We ran PBEsol on Zn2STe (I-42d) and found that its formation energy is -0.57 eV/atom.
We ran r2SCAN+SOC on Sc$_2$AuTl (P4/mmm, No. 123) and found that its formation energy is -0.66 eV/atom.
When LiIr2Sn2 (Pmmn) is calculated with optB88-vdW (remark: doubtful: it includes the strain energy of another functional's geometry), the formation energy is -0.19 eV/atom.
We ran r2SCAN on MgCoPtSi$_2$ (Amm2, No. 38) (2 + 2 superlattice) and found that its formation energy is -0.44 eV/atom.
When Mo$_3$W$_3$Ge$_2$ (R32, No. 155) (1 + 1 superlattice) is calculated with PET-MAD-S 1.6 (machine-learned potential), the formation energy is 0.01 eV/atom.
When YLuBiO$_2$ (Cmmm, No. 65) (1 + 1 superlattice) is calculated with LDA, the formation energy is -2.94 eV/atom.
When Ca3Zn (P4/mmm) is calculated with BEEF-vdW (remark: doubtful: it includes the strain energy of another functional's geometry), the formation energy is -0.13 eV/atom.
When VWC$_2$ (Imm2, No. 44) is calculated with PBEsol, the formation energy is -0.18 eV/atom.
When Cu$_2$GeTeSe$_2$ (Cmc2$_1$, No. 36) is calculated with r2SCAN, the formation energy is -0.23 eV/atom.
When LiCoIrSi (P3m1, No. 156) (3 + 3 superlattice) is calculated with r2SCAN+rVV10, the formation energy is -0.50 eV/atom.
When IrGe (P6$_3$/mmc, No. 194) is calculated with PET-OMat-S (machine-learned potential), the formation energy is -0.27 eV/atom. In experiments on IrGe (Pnma), the formation enthalpy is -66.21 kJ/mol, or -0.3431 eV/atom (direct synthesis calorimetry).
We ran r2SCAN on HfVFeNi (P4mm) and found that its formation energy is -0.09 eV/atom.
We ran HSE06 on WBC (P2/c) (2 + 2 superlattice) and found that its formation energy is 0.20 eV/atom.
We ran r2SCAN on RbZnAs (P6$_3$/mmc, No. 194) and found that its formation energy is -0.58 eV/atom.
We ran PET-OMAD-S (machine-learned potential) on CuIrAl4 (Pmmn) (2 + 2 superlattice) and found that its formation energy is -0.39 eV/atom.
We ran PBEsol on Zn$_2$In$_2$As$_2$SeS (Pm, No. 6) (1 + 1 superlattice) and found that its formation energy is -0.39 eV/atom.
We ran HSE06 on InGaV$_2$O$_8$ (P2, No. 3) (1 + 1 superlattice) and found that its formation energy is -2.10 eV/atom.
We ran LDA on VPt (P4/mmm, No. 123) and found that its formation energy is -0.57 eV/atom.
We ran PET-MAD-S 1.6 (machine-learned potential) on HfZrTiRuN$_4$ (Pm, No. 6) (2 + 2 superlattice) and found that its formation energy is -1.39 eV/atom.
We ran optPBE-vdW on Co$_4$LiGaGe$_2$ (P4/nmm, No. 129) (2 + 2 superlattice) and found that its formation energy is -0.18 eV/atom.
We ran AM05 on MoCo$_4$Pt (F-43m, No. 216) (remark: doubtful: it includes the strain energy of another functional's geometry) and found that its formation energy is -0.02 eV/atom.
We ran HSE06 on Au$_2$MnRhS$_4$ (P2/c, No. 13) (2 + 2 superlattice) (remark: doubtful: the cell isn't fully relaxed) and found that its formation energy is -0.46 eV/atom.
When YLa$_3$O (Pm-3m, No. 221) is calculated with r2SCAN, the formation energy is -1.23 eV/atom.
We ran HSE06 on ScNi (Pm-3m) (remark: doubtful: it includes the strain energy of another functional's geometry) and found that its formation energy is -0.50 eV/atom. Measurements on it find a formation enthalpy of -0.463 eV per atom (give or take 0.024, by direct synthesis calorimetry).
We ran LDA on La$_2$Ni$_2$SnSiN$_2$ (P4mm, No. 99) (1 + 1 superlattice) (remark: doubtful: it includes the strain energy of another functional's geometry) and found that its formation energy is -1.07 eV/atom.
We ran r2SCAN on YZrCoNiAl (Pmm2) (2 + 2 superlattice) and found that its formation energy is -0.40 eV/atom.
When 2H-YCuO2 (P63/mmc) is calculated with MACE-MPA-0 (machine-learned potential), the formation energy is -2.51 eV/atom.
We ran PBEsol on NaLiSc$_2$S$_4$ (P3m1, No. 156) (3 + 3 superlattice) and found that its formation energy is -1.78 eV/atom.
We ran r2SCAN on ScPtPdZn (I-4m2, No. 119) and found that its formation energy is -0.95 eV/atom.
We ran PET-OMat-S (machine-learned potential) on ScInN$_2$ (P-42$_1$m, No. 113) (2 + 2 superlattice) and found that its formation energy is -0.80 eV/atom.
When Ti2As (I4/mmm) is calculated with PET-OMAD-S (machine-learned potential), the formation energy is -0.91 eV/atom.
We ran r2SCAN+D3(BJ)+SOC on YSiGe (P6/mmm) (4 + 4 superlattice) and found that its formation energy is -0.55 eV/atom.